crystal; space group; system; functional; remark; calculated E_g [eV]; experimental value
rhombohedral Fe2BiLaO6; #146; biaxially strained by +0.8% in the (0001) plane; HSE06; -; 2.5; unstrained Fe2BiLaO6 (orthorhombic perovskite, Pnma): band gap = 2.17 eV (ceramic, UV-Vis-NIR diffuse reflectance)
monoclinic TaCrTe4; #10; magnetic ordering: ferromagnetic; rev-vdW-DF2; -; 0.0; -
trigonal ZnCdSSe; #156; -; GW (G₀W₀@PBE); -; 1.4; Cd0.5Zn0.5S0.5Se0.5 (wurtzite, P63mc): band gap = 2.43 eV (film, 300 K, optical transmission)
ZrSiN2O; Cc; -; HSE06+D3(BJ)-ATM; -; 4.7; -
trigonal Zn2SrN2; #164; -; HSE06; -; 1.6; band gap = 1.6 eV (powder)
InSe; -; two-dimensional structure, strained +3% along both in-plane axes; HSE06@PBE; -; 2.3; -
BaCdAsF; P4/nmm; -; r²SCAN; -; 1.3; -
LiScBr4; Cmmm; -; r²SCAN; -; 2.4; -
orthorhombic AlLaO3; #74; -; GW (G₀W₀@PBEsol); -; 5.4; AlLaO3 (perovskite, R-3c): band gap = 5.6 eV
rhombohedral SnSb7; #160; under uniaxial strain of +1% in the [11-20] direction; AM05; -; 0.0; -
tetragonal BiKF6; #132; -; HSE06@PBE; -; 5.2; -
TiHf2Se6; -; two-dimensional structure, uniaxial strain ε_xx = +1%, x ∥ shortest lattice vector; PBEsol; -; 0.0; -
cubic LaAs; #216; -; PBE; -; 1.4; -
trigonal AlScN2; #156; -; HSE03; -; 4.1; -
rhombohedral TiZrPb2O6; #160; -; HSE06; -; 4.2; -
trigonal GaSc2N3; #164; biaxially strained by +2.4% in the (0001) plane; PBEsol0; -; 2.5; -
Hf2TiS6; -; two-dimensional structure; PBEsol; -; 0.5; -
cubic TaNaO3; -; -; HSE06; -; 3.8; TaNaO3 (phase not stated): band gap = 4.0 eV (powder, NiO-loaded photocatalyst)
cubic HgZnAc2; #225; -; LAK; -; 0.0; -
InP; -; biaxially strained by -1.2% in the (110) plane; GLLB-SC; -; 1.3; unstrained InP (cubic (-43m), F-43m): band gap = 1.35 eV
anatase TiO2; #141; at a pressure of 3 GPa; WC; -; 2.1; TiO2 (anatase, I41/amd) at ambient pressure: band gap = 3.2 eV (bulk value)
baddeleyite-type TaNO; -; -; AM05; -; 1.9; band gap = 2.4 eV
trigonal GaIn5Se5S; #156; -; PBE+D3; -; 0.3; -
Si2N2O; Cmc21; -; WC; -; 5.1; -
monoclinic InScY2N4; #10; -; GW (G₀W₀@PBE); -; 1.5; -
rhombohedral AlFeBi2O6; #146; -; LAK; not the ground state; 2.0; -
ZrHf2S2Se4; -; two-dimensional structure, strained -2% along both in-plane axes; HSE06@PBE; -; 1.2; -
Rh; Fm-3m; -; revPBE; -; 0.0; band gap = 0 eV (a metal, no gap)
tetragonal ReWO6; #123; in the WMoO6 lattice; PBE; -; 0.0; -
SrPb3; Pm-3m; -; LAK; -; 0.0; band gap = 0 eV (a metal, no gap)
zincblende GaN; -; -; HSE06; -; 2.8; band gap = 3.27 eV (zinc-blende, approximate value)
orthorhombic SiO2; #46; -; PBE; -; 5.7; SiO2 (phase not stated): band gap = 9.0 eV (300 K)